DFT results

* pyrite-type RuS$_{2}$ [Pa-3]: PET-OMat-S (machine-learned potential) B$_{0}$ 163 GPa
* ordered SrHf$_{0.5}$Ti$_{0.5}$O$_{3}$ [Amm2]: MACE-MPA-0 (machine-learned potential) B$_{0}$ 134 GPa
* Co [Fm-3m]: GGA-PBE B$_{0}$ 215 GPa; vs measured: bulk modulus 187 GPa (fcc)
* NbN [Fm-3m], on the lattice of ZrN: AM05 B$_{0}$ 189 GPa; vs measured: NbN (Fm-3m): bulk modulus 319 GPa (on a polycrystal)
* Si5C4Ge [I-4]: PET-OMAD-S+D3(BJ) (machine-learned potential) B$_{0}$ 182 GPa
* ordered Ge$_{0.75}$Sn$_{0.25}$Se$_{0.875}$Te$_{0.125}$ [Pm]: PET-OMAD-S (machine-learned potential) B$_{0}$ 42 GPa
* TaGaC$_{2}$ [R3m]: MACE-MPA-0 (machine-learned potential) B$_{0}$ 152 GPa
* Co$_{3}$Ag [Pm-3m]: GGA-PBE B$_{0}$ 164 GPa
* Zn3In2 [R-3m]: PET-OMat-S (machine-learned potential) B$_{0}$ 41 GPa
* Au [I4/mmm]: EAM (force field) (remark: doubtful) B$_{0}$ 167 GPa; vs measured: Au (phase not stated): bulk modulus 177.9 GPa (80 K, isothermal)
* B2AlSb3 [Imm2]: vdW-DF B$_{0}$ 66 GPa
* HgZn$_{2}$SeTe$_{2}$ [P3m1]: WC B$_{0}$ 51 GPa
* TiWC [R3m]: PET-MAD-S 1.6 (machine-learned potential) B$_{0}$ 230 GPa
* PtTiS$_{2}$Se$_{2}$ [P2/m], on the lattice of SnPtS2Se2: PBE+D3(BJ) B$_{0}$ 25 GPa
* β-AlCo: EAM (force field) B$_{0}$ 131 GPa; vs measured: bulk modulus 162 GPa
* VTiGe$_{2}$Si$_{2}$ [F222]: PET-OMAD-S (machine-learned potential) B$_{0}$ 142 GPa
* hcp Ir: GGA-PBE B$_{0}$ 347 GPa; vs measured: Ir (Fm-3m): bulk modulus 365.79 GPa (298 K)
* Sb [Pm-3m]: AM05 B$_{0}$ 63 GPa; vs measured: Sb (R-3m): bulk modulus 38.3 GPa (298 K)
* wurtzite MgS [P6$_{3}$mc]: r²SCAN B$_{0}$ 60 GPa; vs measured: MgS (Fm-3m): bulk modulus 78.9 GPa (powder, high-pressure equation of state)
* ordered AlP$_{0.25}$As$_{0.75}$ [R3m]: MACE-MPA-0 (machine-learned potential) B$_{0}$ 87 GPa
* InLiO$_{2}$ [R-3m]: GGA-PBE B$_{0}$ 94 GPa
* TiCd$_{2}$GeO$_{6}$ [R3]: MACE-MPA-0 (machine-learned potential) B$_{0}$ 144 GPa
* MoSiC$_{2}$ [P6$_{3}$mc]: PET-OMat-S (machine-learned potential) B$_{0}$ 202 GPa
* BaSrHfSnO6 [P42/mmc]: MACE-MPA-0 (machine-learned potential) B$_{0}$ 145 GPa
* Sc$_{2}$YF$_{9}$ [Cmmm]: GGA-PBEsol B$_{0}$ 89 GPa
* Si: PET-OMAD-S (machine-learned potential) B$_{0}$ 88 GPa; vs measured: bulk modulus 99 GPa (experimental reference value)
* SnTiCa$_{2}$O$_{6}$ [P4/mmm]: rigid-ion Morse (force field) B$_{0}$ 168 GPa
* cubic perovskite AlYO$_{3}$: SevenNet-0 (machine-learned potential) B$_{0}$ 197 GPa; vs measured: AlYO3 (Pnma): bulk modulus 204 GPa (room-temperature measured value quoted from Poirier)
* Al$_{2}$La [Fd-3m], on the lattice of CaAl2: PET-OMAD-S (machine-learned potential) B$_{0}$ 71 GPa; vs measured: unstrained Al2La (Fd-3m): bulk modulus 69 GPa
* Li2NbBiO6 [R3]: MACE-MPA-0 (machine-learned potential) B$_{0}$ 75 GPa
* WSe3 [Pm-3m]: r²SCAN B$_{0}$ 82 GPa
* ordered CdSe$_{0.25}$S$_{0.25}$Te$_{0.5}$ [Pm]: GGA-PBEsol B$_{0}$ 47 GPa